At the MACE-MPA-0 (machine-learned potential) level, Mo3WN4 [Fdd2] shows a transverse speed of sound in a polycrystal of 4.416 km/s and an elastic Debye temperature of 681.6 K.
According to HSE06@PBE, chalcopyrite GaAgSe2 [I-42d] has a calculated band gap of 1.27 eV. When it is measured, the band gap is 1.7 eV (optical absorption edge).